DFT results

Formula; Symmetry; Case; measured; Method; Remark; Result
GeCSi2O8; C2; -; -; MACE-MPA-0 (machine-learned potential); -; bulk modulus 34 GPa
ZrTi2S3Se3; P3m1; +4.5% [1-100] uniaxial strain, lateral dimensions fixed; -; DFT (LDA); doubtful; density of states within about 0.2 eV of the Fermi level 0.211 states/eV per atom
antiperovskite ZnCNi3; -; (001) biaxial strain, ε = +1%; -; DFT-PBE; -; "density of states within about 0.2 eV of the Fermi level 0.831 states/eV per atom; energy relative to the unstrained cell 2.092 meV/atom"
InScAsCl; R3m; -; -; rev-vdW-DF2; -; volume 29.3 Å³ per atom
ordered Sn1.5Ge0.5C; P3m1; -; -; MACE-MPA-0 (machine-learned potential); -; lowest optical phonon at the zone centre (negative if imaginary) 45.69 cm⁻¹
NaLaHf2O6; Amm2; -; -; MACE-MPA-0 (machine-learned potential); -; volume 13.9 Å³ per atom
cubic SrTiO3; Pm-3m; +1.2% uniaxial strain along [111]; unstrained SrTiO3 (Pm-3m): volume = 11.85 Å³/atom (diffraction); PBE+U; -; volume 12.4 Å³ per atom
ordered AlTe0.25Se0.5S0.25; P3m1; -; -; r2SCAN+D3(BJ); -; volume 25.5 Å³ per atom
Pt-Pb compound PtPb4; P4/nbm; (100)-plane biaxial strain: -2.25%, cell clamped out of plane; -; DFT-PBEsol; -; "mean distance to the nearest neighbour 2.863 Å; shortest distance from Pb to its first shell of neighbours 2.863 Å; longest distance from Pb to its first shell of neighbours 3.721 Å"
magnesium hafnium oxide MgHf2O5; Cmcm; -; -; DFT (r2SCAN); doubtful; hole mass (harmonic mean over directions) 1.049 m_e
ordered Ga0.25Al0.75N; P3m1; +1.6% strain applied along the [0001] axis; Ga0.25Al0.75N (alloy, wurtzite, P63mc): band gap = 5.25 eV (film, 300 K, deep-UV photoluminescence); WC; -; theoretical band gap 3.08 eV
strontium vanadium silicide Sr2VSi3; Fddd; -; -; DFT-PBE; -; "lattice constant a 8.536 Å; lattice constant b 14.79 Å; lattice constant c 18.69 Å"
InGaP2; Cm; -; -; DFT (r2SCAN); -; hole mass (harmonic mean over directions) 0.209 m_e
Co-Cu compound CoCu; Pm-3m; -; -; rev-vdW-DF2; -; "density of states within about 0.2 eV of the Fermi level 0.903 states/eV per atom; mean Fermi velocity 3.157 10⁵ m/s; spin polarisation near the Fermi level -71.79 %; largest spin moment on one atom 1.392 μB"
Li5InP; P4/mmm; -; -; DFT-PBE; -; bulk modulus 28 GPa
GaAlNAs; Pmc21; -; -; DFT (LDA); -; density of states within about 0.2 eV of the Fermi level 0.020 states/eV per atom